DFT results

compound & space group & system & experimental value & method & remark & result \\
\hline
MgY$_{4}$ScOs$_{2}$ & R$\bar{3}$m & external pressure of 4.5 GPa & - & SCAN & - & density of states within about 0.2 eV of the Fermi level 0.626 states/eV per atom \\
TiTaAl$_{6}$ & P4/mmm & - & - & EAM (force field) & - & volume 17 Å³ per atom \\
La$_{2}$YLuO$_{6}$ & P3m1 & under uniaxial strain of +1.5% in the [11$\bar{2}$0] direction & - & revPBE & doubtful & hole mass (harmonic mean over directions) 3.362 m_e \\
Cr$_{4}$C$_{3}$N & Pm$\bar{3}$m & at the lattice parameters of Nb$_{4}$C$_{3}$N & - & PBEsol & - & net magnetic moment 1.0 μB per atom \\
AuInTe$_{2}$ & P3m1 & - & - & PBEsol & - & formation energy -0.1 eV per atom \\
Hf$_{5}$C$_{2}$N$_{3}$ & I4/mmm & under uniaxial strain of +1.2% in the [001] direction & - & PBEsol & - & density of states within about 0.2 eV of the Fermi level 0.236 states/eV per atom; energy relative to the unstrained cell 2.818 meV/atom; uniaxial stress, positive in tension 6.491 GPa \\
ordered Si$_{0.5}$Sn$_{0.5}$ & R3m & - & - & LDA & - & volume 26 Å³ per atom \\
Co$_{3}$Ni$_{4}$Ag & P2/m & at the lattice parameters of Co$_{3}$Ni$_{4}$Cu & - & PBE & - & net magnetic moment 1.0 μB per atom \\
Mg$_{6}$CuMnO$_{8}$ & P4/mmm & - & - & r²SCAN & - & largest spin moment on one atom 4.260 μB \\
Al$_{2}$NP & P3m1 & - & - & optB88-vdW & - & lowest optical phonon at the zone centre (negative if imaginary) 151.2 cm⁻¹ \\
AuCu$_{3}$O$_{8}$ & Amm2 & external pressure of 2 GPa & - & LDA & doubtful: it relaxed to a cell whose proportions differ from the given one's by over 8% & density of states within about 0.4 eV of the Fermi level 0.655 states/eV per atom \\
ordered WSe$_{1.5}$Te$_{0.5}$ & P3m1 & +2% (0001) biaxial strain & - & PBE+D3(BJ) & - & mean electron effective mass 0.47 electron masses \\
NbReS$_{2}$Se$_{2}$ & P$\bar{6}$m2 & - & - & r2SCAN+D3(BJ) & - & lattice constant a 3.350 Å; lattice constant c 12.29 Å; density 6.966 g/cm³; mean distance to the nearest neighbour 2.489 Å; shortest distance from S to its first shell of neighbours 2.405 Å; longest distance from S to its first shell of neighbours 2.405 Å \\
smithsonite (zinc carbonate) & R$\bar{3}$c & under uniaxial strain of -3.6% in the [0001] direction & - & HSE06@PBE & - & theoretical band gap 6.0 eV \\
Hf$_{4}$Ti$_{2}$SiGeO$_{16}$ & P$\bar{4}$m2 & - & - & r²SCAN & - & volume 12 Å³ per atom \\
shandite-type Ni$_{3}$Sn$_{2}$S$_{2}$ & - & external pressure of 20 GPa & Ni3Sn2S2 (R-3m) at ambient pressure: a = 5.465, c = 13.196 Å (powder X-ray diffraction); Ni3Sn2S2 (rhombohedral, R-3m) at ambient pressure: density = 6.97 g/cm³ (calculated from X-ray cell) & PBEsol & - & lattice constant a 5.100 Å; lattice constant c 12.66 Å; density 8.345 g/cm³; mean distance to the nearest neighbour 2.262 Å; shortest distance from S to its first shell of neighbours 2.143 Å; longest distance from S to its first shell of neighbours 2.143 Å \\